Computed values

[rev-vdW-DF2] hexagonal GeSb4Te7 in P-3m1: enthalpy of formation = -0.12 eV/atom [experiment: formation enthalpy -135.32 kJ/mol (layered tetradymite-like, 298 K, silver-saturated, extrapolated from 455-505 K, EMF of galvanic cells)]
[DFT (r2SCAN)] WNbSi₄ in Amm2, +2.4% biaxial strain in (010), no Poisson relaxation (remark: doubtful): elastic strain energy = 20.86 meV per atom
[DFT (PBEsol)] Ga₄Mn in Im-3m, +2.4% biaxial strain in (001), no Poisson relaxation: total magnetic moment per atom = 0.00 μB/atom
[MACE-MPA-0 (machine-learned potential)] CeNi5 in P6/mmm, at 12 GPa, started as P6/mmm: volume = 12.9 Å^3/atom [experiment: CeNi5 (P6/mmm) at ambient pressure: volume 13.72 Å³/atom (diffraction)]
[DFT (PBE)] RbK2Mn2F7 in I4/mmm, +0.5% biaxial strain in the (001) plane (remark: not the ground state): total magnetic moment per atom = 0.83 μB/atom
[rev-vdW-DF2] Sn₂Ge₂SSe₃ in Pm, at a pressure of 1 GPa: unit-cell parameter a = 4.404 Å, b-axis lattice constant = 3.965 Å, c-axis lattice parameter = 11.04 Å, crystallographic density Dx = 5.611 g cm⁻³, average nearest-neighbor distance ⟨dNN⟩ = 2.634 Å, d_min(Se–first shell) = 2.590 Å
[HSE06@PBE] anti-K2NiF4-type Ca₄P₂O: computed energy gap = 2.14 eV
[PET-MAD-S 1.6 (machine-learned potential)] tetragonal germanium dioxide, (001) plane strained biaxially by -0.5%: volume = 9.2 Å^3/atom [experiment: unstrained GeO2 (P42/mnm): volume 9.26 Å³/atom (diffraction)]
[SevenNet-0 (machine-learned potential)] ordered Ge₀.₇₅Si₀.₂₅O₂ in R-3: enthalpy of formation = -1.64 eV/atom
[DFT (PBE)] Mn3PtPdNi in Pmm2 (remark: not the ground state): density of states N(E) averaged over approximately EF ± 0.2 eV = 0.479 states/eV per atom, spin polarization around the Fermi energy = -37.67 %, largest on-site spin moment = 3.889 Bohr magnetons
[PET-OMat-S (machine-learned potential)] Bi₂SbSe₃ in P-3m1: enthalpy of formation = -0.13 eV/atom
[DFT (PBEsol)] corundum-type In2O3 in R-3c, -1.5% biaxial strain in the (0001) plane: ε⊥ (normal to the (0001) plane) = 1.661 %